Simulation summary

RbBiMnF₆ (space group P312, No. 149); HSE06; sizes of the largest moments within atomic spheres (Mn): 4.29 μB
KCuMnCl₅ (space group C2/c, No. 15); HSE06; theoretical band gap: 1.13 eV
C₁₂H₈F₂N₂ (space group P2₁/c, No. 14); HSE06; theoretical least direct gap: 3.00 eV; theoretical band gap with spin-orbit coupling: 2.51 eV
Tl₂PbTa₂O₇ (space group I4/mmm, No. 139); r²SCAN; energy above hull: 20 meV/atom; cohesive energy: 5.83 eV/atom; density: 9.86 g/cm³; formation energy with spin-orbit coupling: -2.199 eV/atom
NaTl₃(SeO₃)₂ (space group P-3m1, No. 164); r²SCAN; electron mass (in the ab plane): 1.5 m_e; electron mass (along c): 0.85 m_e
TbPdGe₂ (space group Immm, No. 71); r²SCAN; electrons per atom (filled shells, Ge 4p): 2.8; band centre from the Fermi level (filled shells, Ge 4p): -3.35 eV
Na₃AmTa₄O₁₂ (space group Amm2, No. 38); r²SCAN; magnetisation: 0.32 T; spin polarisation at Fermi level: -3 %
MgAg₁₄Ga (space group Amm2, No. 38); r²SCAN; states at the Fermi level per eV per atom of its element (Ag 4d): 0.049; states at the Fermi level per eV per atom of its element (Ga 4s): 0.13; states at the Fermi level per eV per atom of its element (Ga 4p): 0.71
Fe₃OF₅ (space group C2/m, No. 12); r2SCAN+U; distance to the next valence band of its spin: 0.16 eV; distance to the valence top of the other spin: 0.57 eV
Ho8CoGa3 (space group P63mc); r²SCAN; quadrupole coupling size (Ga): 14.3 MHz; highest NQR line (Ga): 7.68 MHz
ScPt₃Si₂ (space group C2/m, No. 12); r²SCAN; mean Bader charge (Sc): 1.72 e; mean Bader charge (Pt): -1.34 e; mean Bader charge (Si): 1.14 e
FeZr₆Br₁₄ (space group Cmce, No. 64); r²SCAN; r2SCAN gap without the coupling: 1.58 eV
C2H7NO3S (space group P21/c); r2SCAN+rVV10 shifted to the HSE06 gap; refractive index at long wavelengths: 1.61; electronic permittivity: 2.58; refractive index at 589 nm: 1.62; birefringence at long wavelengths: 0.027; birefringence at 589 nm: 0.028; Abbe number: 77
RbPaGeO₅ (space group C2/c, No. 15); r2SCAN + SOC; r2SCAN gap with the coupling: 3.28 eV
Ac₂MoSbO₈ (space group P-1, No. 2); r2SCAN+U; energy above hull: 79 meV/atom; density: 6.88 g/cm³; formation energy with spin-orbit coupling: -2.695 eV/atom
Hf3CrB7 (space group Cmcm); r²SCAN; volume: 9.8 Å³/atom
NaLiUCl₆ (space group P-31c, No. 163); r2SCAN+U; energy above hull: 0.0 meV/atom; density: 3.37 g/cm³
KInBr₃ (space group P-3, No. 147); r2SCAN+rVV10; shear modulus: 7.7 GPa; Young's modulus: 20.0 GPa; Poisson ratio: 0.30; density: 3.92 g/cm³; hydrostatic bulk modulus: 17.0 GPa; universal anisotropy index: 0.79
Pd₅Cu₂Au₅ (space group C2/m, No. 12); r²SCAN; unscreened plasma energy of free electrons: 5.65 eV; least unscreened plasma energy over polarisations: 5.29 eV; plasmonic quality −ε1/ε2 at 633 nm: 0.51; sunlight absorbed by an opaque piece: 34 %; daylight through a 10 nm film: 28 %; width of hyperbolic range: 0.00 eV
Hg₄Se₃S (space group Pmn2₁, No. 31); r2SCAN+rVV10; states at the Fermi level: 0.005 per eV per atom
Ag₃In (space group P6₃/mmc, No. 194); r²SCAN; volume: 18.3 Å³/atom; vs experiment: Ag3In (Pm-3m): volume 17.79 Å³/atom (diffraction)
Rb₂CuP (space group Cmcm, No. 63); r2SCAN+rVV10; quadrupole coupling size (Cu): 55.2 MHz; highest NQR line (Cu): 27.6 MHz; field gradient Vzz (P): -0.22 ×10²¹ V/m²; field gradient's asymmetry (P): 0.52
Ce₃(BO₃)₂Cl₃ (space group P6₃/m, No. 176); r2SCAN+U; magnetisation: 0.16 T
Ti₂Fe₃Al (space group P6₃/mmc, No. 194); r²SCAN; states at the Fermi level per eV per atom of its element (Ti 3d): 0.52; states at the Fermi level per eV per atom of its element (Fe 3d): 0.32; states at the Fermi level per eV per atom of its element (Al 3p): 0.33